First-principles data

Crystal; Symmetry; Case; Functional; Remark; Result; measured
Cl3 I3 In4 Na2; C2; -; mTASK; doubtful; conduction-band effective mass 0.50 mₑ; -
B2 N1 P1; P-4m2; -; PBEsol; doubtful: the gap is so narrow that the bands may be inverted; hole effective mass (harmonic mean over directions) 0.245 mₑ; -
Sc3C2; C2/m; -; PET-MAD-S 1.6 (machine-learned potential); doubtful: it relaxed to a cell whose proportions differ from the given one's by over 8%; max. Γ phonon freq. (computed cell) 589.8 1/cm; -
Ag1 Be2 Ga1 Se4; I-42m; -; PBEsol; -; "hole effective mass (harmonic mean over directions) 0.313 mₑ; Voigt–Reuss–Hill shear modulus 31.19 GPa; Hill-averaged Young's modulus 81.46 GPa; elastic constant C11 96.98 GPa; elastic constant C12 53.96 GPa"; -
Cs1 H4 N2 Rb1; Pm; -; PBEsol; -; "min. optical phonon freq. at Γ (imag. as negative) 41.91 1/cm; average ε∞ 2.955; directionally averaged long-wavelength refractive index 1.719"; -
Ta3Sn; Cmcm; -; PET-OMat-S (machine-learned potential); -; cell volume per atom 19.1 A^3/atom; Ta3Sn (Pm-3n): volume 18.36 Å³/atom (diffraction)
Cr10 Re1 W1; C2/m; -; LDA; doubtful: it includes the strain energy of another functional's geometry; WCr5–ReCr5 mixing energy (Cmmm endmembers as reference) -3.967 meV/atom; -
Ga2SiTe; I-42d; +1% uniaxial strain along [001]; PBEsol; -; "energy relative to the unstrained structure 0.507 meV/atom; uniaxial stress (+ tensile, − compressive) 0.644 GPa"; -
CuInSiS4; I-4; -; DD-RSH-CAM; -; calculated direct band gap 3.470 eV; -
ScPt2Zn3; P6/mmm; -; HSE06; -; cell volume per atom 16.3 A^3/atom; -
WAl2; Cmcm; at 3 GPa; HSE06; -; cell volume per atom 14.7 A^3/atom; -
HfZrMoPd; P4mm; -; TPSS; -; "density of states N(E) averaged over approximately EF ± 0.2 eV 0.665 states/eV per atom; mean Fermi velocity ⟨vF⟩ 3.858 10⁵ m/s"; -
Bi3 Br1 I2 Sr6; C2/m; -; PBEsol; -; "polycrystalline longitudinal elastic wave velocity vl 2.747 km s⁻¹; speed of sound (shear waves, polycrystal) 1.568 km s⁻¹; ΘD (elastic) 153.7 K"; -
Bi2 S1 Se1 Te1; P2/m; -; LDA; -; cell volume per atom 28.4 A^3/atom; -
Hf1 Te6 Ti2; P-31m; (0001) biaxial strain, ε∥ = -3%, ε⊥ = 0; HSE06+D3(BJ); -; "density of states N(E) averaged over approximately EF ± 0.2 eV 0.308 states/eV per atom; average in-plane stress (σxx + σyy)/2 (tensile > 0) -3.799 GPa"; -
ordered HgS0.75Se0.25; P3m1; -; PET-MAD-S 1.6 (machine-learned potential); without LO-TO splitting; highest-frequency Γ mode without LO–TO splitting 270 1/cm; -
lithium gallium sulfide (LiGaS2); I-42d; -; PET-OMat-S+D3(BJ) (machine-learned potential); -; min. optical phonon freq. at Γ (imag. as negative) 114.5 1/cm; -
Hg2 Mg1 S4 Zn1; R3m; -; PBEsol; -; calculated direct band gap 0.536 eV; -
ordered Ti0.75Hf0.25Zn; P4/mmm; -; HSE06; -; cell volume per atom 16.0 A^3/atom; -
wurtzite beryllium telluride; P6_3mc; -; HSE06; -; calculated band gap Eg 2.93 eV; BeTe (F-43m): band gap 2.8 eV
Ni3Cu; R-3m; -; HSEsol; doubtful; cell volume per atom 10.9 A^3/atom; -
Ac1 H1 Na1 Sb1; P-6m2; uniaxially strained by +2% along [0001], zero transverse strain; rVV10; without LO-TO splitting; highest-frequency Γ mode without LO–TO splitting 761 1/cm; -
CsMgAuS2; Cmme; -; PBE0; -; calculated band gap Eg 3.71 eV; -
Ga1 In4 N4 Sb1; R3m; -; HSE06; -; enthalpy of formation 0.06 eV/atom; -